Computed values

Crystal; Space group; System; Method; Remark; Result; experiment
SnAuAgIn; I-4m2; -; HSE06; -; calculated E_gap 0.00 eV; -
zinc-blende HgTe; -; -; MS-PBEl; -; calculated E_gap 0.00 eV; band gap = 0.0 eV (300 K)
Ga2SiTe; I-42d; -; r2SCAN; without LO-TO splitting; highest phonon wavenumber at q = 0 (without LO–TO splitting) 407 cm⁻¹; -
La4Pd2Zn2BC; I4/mmm; -; MS0; -; calculated E_gap 0.00 eV; -
ordered Ba0.5Sr0.5AgSb0.25As0.75; Cm; -; PBEsol; doubtful: it relaxed to a cell whose proportions differ from the given one's by over 8%; "average DOS within approximately ±0.4 eV of the Fermi level 0.118 states/eV per atom; ΔE_mix vs. P-3m1 BaSrAg2Sb2 and P-3m1 BaSrAg2As2 8.567 meV/atom"; -
ordered Ta0.5Nb0.5P; Pmm2; -; HSE12s; -; lowest optical phonon frequency at Γ (imaginary shown as negative) 85.52 cm⁻¹; -
Zr2RuSi2; Immm; -; PBEsol; -; formation energy -0.97 eV per atom; -
CsKAgSb; Ama2; -; Hartree-Fock; -; "highest Γ-point phonon frequency of the simulation cell 161.1 cm⁻¹; ΔE_mix vs. Cmcm K2AgSb and Cmcm Cs2AgSb 24.13 meV/atom"; -
Lu3LiAl2; P4/mmm; -; PBEsol; without LO-TO splitting; highest phonon wavenumber at q = 0 (without LO–TO splitting) 317 cm⁻¹; -
Ti3Ir2CoAl3; P-62m; -; HSE06; -; "average DOS within approximately ±0.2 eV of the Fermi level 0.348 states/eV per atom; spin polarization ratio near the Fermi energy 14.19 %; arithmetic mean of the Voigt and Reuss shear moduli 94.28 GPa; VRH Young's modulus 241.6 GPa; elastic tensor component C11 314.1 GPa; elastic tensor component C12 148.5 GPa"; -
TaMo4; I4/m; (001) in-plane biaxial strain of +1.2%; r2SCAN; -; "average DOS within approximately ±0.2 eV of the Fermi level 0.456 states/eV per atom; E(ε) − E(0) 7.404 meV/atom; mean in-plane normal stress in the tension-positive convention 5.938 GPa"; -
rock-salt PbTe; Fm-3m; -; PET-OMAD-S (machine-learned potential); -; "arithmetic mean of the Voigt and Reuss shear moduli 19.82 GPa; VRH Young's modulus 50.95 GPa; elastic tensor component C11 114.9 GPa; elastic tensor component C12 1.93 GPa; elastic tensor component C44 8.03 GPa; Poisson's ratio (Hill) 0.285"; shear modulus = 21.1 GPa (300 K, ultrasonic pulse-echo), Young's modulus = 58 GPa, C11 = 107.95 GPa (altaite, 298 K), C12 = 7 GPa (single crystal, 300 K), C44 = 13.43 GPa (single crystal, 303.2 K), Poisson's ratio = 0.28 (rock salt, ultrasonic sound velocity)
PbCdSn2Se4; C2/m; (010) in-plane biaxial strain of +1.5%; PBEsol; -; cell volume per atom 26.4 Å³/atom; -
ScGa3Al2; P-3m1; -; r2SCAN; -; cell volume per atom 17.1 Å³/atom; -
Ag2HgGeSSe3; Cm; -; r2SCAN; -; calculated E_gap 0.22 eV; -
AgCuGa2O4; P-6m2; under 1.5 GPa pressure; r2SCAN; -; lowest optical phonon frequency at Γ (imaginary shown as negative) 42.83 cm⁻¹; -
LaPt2Zn2; P4/mmm; -; r2SCAN; -; "length of lattice vector a 4.158 angstrom; c 5.667 angstrom; volumetric mass density 11.18 g/cc; average nearest-neighbor distance 2.692 angstrom"; -
Pt6SnPb5; R32; (0001) in-plane biaxial strain of -0.75%; PET-MAD-S 1.6 (machine-learned potential); -; "E(ε) − E(0) 1.336 meV/atom; mean in-plane normal stress in the tension-positive convention -1.262 GPa"; -
YZr3; Pmm2; -; sX-LDA; -; calculated E_gap 0.00 eV; -
NaCl-type InP; -; (110) in-plane biaxial strain of -0.5%; PBEsol; -; lowest optical phonon frequency at Γ (imaginary shown as negative) 172.4 cm⁻¹; -
Ba4Hf3O10; I4/mmm; +0.75% shear strain between [100] and [001]; vdW-DF2; -; "E(ε) − E(0) 0.180 meV/atom; shear stress 0.473 GPa"; -
HfPb3O8; Immm; -; PBEsol; -; cell volume per atom 13.7 Å³/atom; -
VGe2; I4/mmm; -; r2SCAN; -; cell volume per atom 14.5 Å³/atom; -
Mg3NSb; Pm-3m; -; r2SCAN; -; "Poisson's ratio (Hill) 0.189; longitudinal wave speed c_L in a polycrystal 6.516 km s⁻¹; transverse acoustic velocity v_T in polycrystalline form 4.035 km s⁻¹; Debye temperature from elastic constants 522.0 K"; -
Ni4ZnAs3; P-6m2; -; PBEsol+DMFT; -; "maximum dynamically screened moment of a d shell in the paramagnetic state 0.086 μ_B; largest unscreened (instantaneous) d-shell local moment 1.014 μ_B; effective mass enhancement 1.277"; -
Ba2AuBi; Fm-3m; -; LDA; -; calculated E_gap 0.44 eV; -
LaAl2C2; P-3m1; -; r2SCAN; -; bulk resistivity at room temperature 25.5 μΩ cm; -
Se4O9; R-3; (0001) in-plane biaxial strain of -2%; r²SCAN+D3(BJ)-ATM; -; calculated E_gap 2.08 eV; -
ZrAuGa2; P4/mmm; -; PBEsol; -; "arithmetic mean of the Voigt and Reuss shear moduli 55.63 GPa; VRH Young's modulus 146.0 GPa; elastic tensor component C11 189.2 GPa; elastic tensor component C12 112.9 GPa; elastic tensor component C13 93.63 GPa; elastic tensor component C33 190.7 GPa"; -
LuWO4; Cmmm; -; PBEsol; without LO-TO splitting; highest phonon wavenumber at q = 0 (without LO–TO splitting) 790 cm⁻¹; -
AgHg2InSe4; I-42m; (001) in-plane biaxial strain of -3%; PET-MAD-S 1.6 (machine-learned potential); without LO-TO splitting; highest phonon wavenumber at q = 0 (without LO–TO splitting) 199 cm⁻¹; -
Si6CSn2Ge3; C2; -1.6% biaxial strain in the (001) plane; HSE06; -; calculated minimum vertical band gap 0.466 eV; -